Calculated properties

Crystal  Space group  Functional  Remark  ω$_{max}$(Γ) [cm-1]  experiment
NaCaBiTi$_{3}$O$_{3}$F$_{12}$  Cc  r²SCANh  without LO-TO splitting  943  -
SrNb2O6  P21/c  r²SCANh  without LO-TO splitting  908  -
ZnGa$_{4}$Se$_{5}$  P$\bar{3}$m1  HSE06+D3  without LO-TO splitting  312  -
Ca$_{2}$Nb$_{2}$O$_{7}$  P2$_{1}$  DFT (r2SCAN)  without LO-TO splitting  874  -
AlBO$_{3}$  P6$_{3}$22  DFT (r2SCAN)  without LO-TO splitting  1268  -
Sn$_{7}$Te$_{3}$S$_{10}$Cl$_{8}$  P1  r²SCAN+rVV10  without LO-TO splitting  404  -
LiF  P6$_{3}$/mmc  DFT (r2SCAN)  without LO-TO splitting  452  LiF (Fm-3m): highest zone-centre phonon = 305.2 cm⁻¹
Hf3Ti2GeO12  I41/a  DFT (r2SCAN)  without LO-TO splitting  789  -
Li$_{4}$WO$_{5}$  I4  r²SCAN+U  without LO-TO splitting  801  -
ZnTiMoO6  P-421m  r²SCANh  without LO-TO splitting  903  -
Na$_{2}$Al$_{4}$O$_{7}$  P$\bar{3}$  DFT (PBEsol)  without LO-TO splitting  973  -
Na$_{3}$SbSeS$_{3}$  R3c  r²SCAN+rVV10  without LO-TO splitting  392  -